DFT results

Ba3NiO4 (space group R-3) by r2SCANh → calculated electronic band gap 2.97 eV
Gd2AlGe6 (space group C2/m) by r²SCAN → calculated electronic band gap 0.00 eV
Fe4Co3 (space group R-3m) by r²SCAN → calculated electronic band gap 0.00 eV
ScMoO4 (space group P2/c) by HSE06 → calculated electronic band gap 1.65 eV
In4Se3 (space group Pnnm), spin-paired calculation by r2SCAN+rVV10 → calculated electronic band gap 0.41 eV [lab value: In4Se3 (Pnnm): band gap 0.65 eV (approximate)]
alpha-PdBi2 (space group C2/m) by r2SCAN+rVV10 → calculated electronic band gap 0.00 eV [lab value: band gap 0 eV (a metal, no gap)]
BaSn2P2 (space group R-3m) by r²SCAN → calculated electronic band gap 0.11 eV
Pb16PdZr12Ti3O48 (space group P1) by HSE06 → calculated electronic band gap 2.88 eV
Ca2Ir2Al (space group C2/c) by r²SCAN → calculated electronic band gap 0.00 eV
Y4Ti3O12 (space group R-3) by HSE06 → calculated electronic band gap 4.42 eV
Sc2W3O12 (space group Pbcn), spin-paired calculation by r²SCAN → calculated electronic band gap 4.61 eV
NiSO4 (space group Cmcm) by r2SCAN+U+rVV10 → calculated electronic band gap 3.78 eV